trigonal ordered Ge0.625Si0.375 (space group P3m1, trigonal), at 6 GPa by Tersoff (force field) (remark: without LO-TO splitting) => highest phonon wavenumber at q = 0 (without LO–TO splitting) 544 1/cm
cubic MoNi2Al (space group Fm-3m, cubic) by EAM (force field) => bulk modulus 126 GPa
trigonal ordered In0.5Ga0.5As (space group P3m1, trigonal), +0.75% biaxial strain in the (11-20) plane by PET-OMat-S+D3(BJ) (machine-learned potential) (remark: without LO-TO splitting) => highest phonon wavenumber at q = 0 (without LO–TO splitting) 238 1/cm
RuCo2Cu (space group Cm), +1.5% biaxial strain in the (100) plane by PBE (remark: doubtful) => mean density of states in a window of roughly ±0.2 eV centred on EF 1.184 states/eV per atom, mean biaxial stress (tension positive) 6.090 GPa
orthorhombic molybdenum digermanide, +3% biaxial strain in the (001) plane, other dimensions held by PBEsol => avg. NN distance rNN 2.625 Å, shortest Mo–neighbor distance in the first coordination shell 2.584 Å, first-shell Mo bond distance (max.) 2.869 Å
trigonal MoVSeTe3 (space group P3m1, trigonal) by HSEsol => computed band gap 0.00 eV
NiAs-type CrSb (space group P63/mmc), started as Pnma by MACE-MPA-0 (machine-learned potential) => mean atomic volume 21.2 Å³/atom [expt.: volume 19.88 Å³/atom (diffraction)]
Ti4C3N (space group Pm-3m), on the lattice of Hf4C3N by PET-MAD-S 1.6 (machine-learned potential) => bulk modulus 120 GPa
cubic TiPtAl2 (space group Fm-3m, cubic) by r2SCAN => bulk modulus 154 GPa
orthorhombic HfMoNi (space group Imma, orthorhombic) by PBEsol => lattice parameter a 4.938 Å, length of lattice vector b 5.033 Å, unit cell dimension c 7.482 Å, crystal density 11.90 g/cc, avg. NN distance rNN 2.634 Å, shortest Mo–neighbor distance in the first coordination shell 2.469 Å
monoclinic Ni3Fe (space group C2/m, monoclinic) by PBE => net magnetization 1.14 μB/atom [expt.: Fe0.25Ni0.75 (Pm-3m): saturation moment per atom 1.22 μB (single crystal, 300 K, atomically ordered, volume magnetization)]
tetragonal NaFeAs (sodium iron arsenide) (space group P4/nmm, tetragonal), -3% biaxial strain in the (001) plane by PET-OMat-S (machine-learned potential) => mean atomic volume 17.7 Å³/atom
cubic Cs3Bi (cesium bismuthide) (space group Fm-3m, cubic), at 2 GPa by PBEsol => mean atomic volume 42.3 Å³/atom
trigonal InGa3Se3S (space group P3m1, trigonal), at 1 GPa by PBE+D3(BJ) => electron effective mass m* 0.11 m_e
orthorhombic magnesium silicon nitride (space group Pna2_1, orthorhombic) by PBE => mean atomic volume 10.9 Å³/atom
monoclinic WAsI (space group Pm, monoclinic), -4.5% biaxial strain in the (001) plane by vdW-DF-C09 => mean atomic volume 21.4 Å³/atom
Mg2CdSe2S (space group Cmc21) by r2SCAN => E_f -1.27 eV atom⁻¹
trigonal ordered MoS0.5Te1.5 (space group P3m1, trigonal), P3m1 order with 18% unlike pairs by rev-vdW-DF2 => ΔE relative to the P3m1 ordered structure (22% unlike pairs) -0.481 meV per atom
cubic Mg2AuAg (space group Fm-3m, cubic) by LDA => mean density of states in a window of roughly ±0.2 eV centred on EF 0.260 states/eV per atom, ⟨vF⟩ 12.89 10⁵ m/s
trigonal Cu2InAlO4 (space group P-3m1, trigonal) by PBE => frequency of the lowest Γ-point optical mode (negative values denote imaginary frequencies) 50.66 1/cm
rhombohedral Ba2LaSbO6 (space group R-3, rhombohedral), +1% biaxial strain in the (0001) plane by PET-OMat-S (machine-learned potential) (remark: without LO-TO splitting) => highest phonon wavenumber at q = 0 (without LO–TO splitting) 665 1/cm
SiGe (space group Ama2) by GW (G0W0 from PBE) => computed band gap 0.87 eV [expt.: Si0.5Ge0.5 (alloy, amorphous): optical gap 1.43 eV (film, hydrogenated a-Si,Ge:H, about 50 at.% Ge, magnetron sputtered, Tauc plot)]
trigonal Cu2ScGaO4 (space group P-31m, trigonal) by MACE-MPA-0 (machine-learned potential) => mean atomic volume 12.3 Å³/atom
monoclinic Mn3Cd3O8 (space group C2/m, monoclinic), +0.75% uniaxial strain along [010] by PBEsol => net magnetization 0.74 μB/atom